* ZrNi5Al4 in P4/mmm: r²SCAN computed band gap 0.00 eV
* Ge1 O3 Zn1 in Amm2, no. 38: HSE06 computed band gap 3.35 eV
* Y5AsS4 in Immm: HSE06 computed band gap 0.00 eV
* ordered CaI0.5Br1.5 in R-3m, no. 166: HSE06 computed band gap 5.10 eV
* CsS2 in I-42d: HSE06 computed band gap 2.82 eV
* Bi2Si3O9 in P63/m: HSE06 computed band gap 5.09 eV
* Al7 Cu1 in Fm-3m, no. 225: r²SCAN computed band gap 0.00 eV
* Cs1 K1 O5 Rb2 Sb2 in Cm, no. 8: HSE06 computed band gap 3.91 eV
* Mn1 N5 Ti4 in I4/m, no. 87: r²SCAN computed band gap 0.00 eV
* RaSe3 in P-421m: HSE06 computed band gap 1.93 eV
* Ba1 La1 Mg1 O6 Sb1 in F-43m, no. 216: HSE06 computed band gap 5.24 eV
* KNiH9C2O10 in P-1, no. 2: HSE06 computed band gap 5.92 eV
* Hg1 Rb1 Sb1 Se3 in P2_1/c, no. 14: HSE06 computed band gap 1.78 eV; vs experiment: optical gap 1.7 eV (roughly, at an unstated temperature, by diffuse reflectance)
* Ca3LaP2N in Immm: HSE06 computed band gap 1.43 eV
* SrMg2O3 in Immm: HSE06 computed band gap 4.98 eV
* Rb2PdI3Br in Amm2: HSE06 computed band gap 1.78 eV
* Ir1 S2 in P-1, no. 2: HSE06 computed band gap 0.60 eV; vs experiment: Ir1 S2 (Pnma): optical gap 0.9 eV (298 K)
* Al1 Fe1 Pd6 in Cmmm, no. 65: r²SCAN computed band gap 0.00 eV
* C12H16Cd5Cl2N28O2 in P-1, no. 2: r²SCAN+rVV10 computed band gap 3.61 eV
* Ac2 Cs3 Np1 S6 in C2/m, no. 12: HSE06 computed band gap 2.17 eV
* ordered Na0.5Li0.5SnBr3 in R3, no. 146: r²SCAN+rVV10 computed band gap 2.94 eV
* Bi1 Cr1 Se2 in P2_1/m, no. 11: HSE06 computed band gap 0.00 eV
* Au2 Ba1 Sb2 in P2_1/m, no. 11: r²SCAN+rVV10 computed band gap 0.00 eV
* Co1 Ga1 I1 O6 in P-31c, no. 163: HSE06 computed band gap 3.05 eV
* Cs1 K1 O3 Sn1 in Cmcm, no. 63: HSE06 computed band gap 3.81 eV
* C14H18Br2N2 in P1: HSE06 computed band gap 3.23 eV
* B3 O9 Rb3 Y2 in Pna2_1, no. 33: HSE06 computed band gap 5.96 eV
* Al1 La1 Pt1 Si2 in I4mm, no. 107: HSE06 computed band gap 0.00 eV
* Al1 Ge1 Mn6 in Pm-3, no. 200: r²SCAN computed band gap 0.00 eV
* Pu1 Rb1 S3 Sn1 in P2_1/m, no. 11: HSE06 computed band gap 1.68 eV
* Ba2 Ga1 Pd2 in C2/c, no. 15: r²SCAN computed band gap 0.00 eV
* Cl4 Cs3 Np1 O2 in C2/c, no. 15: r²SCAN+rVV10 computed band gap 1.93 eV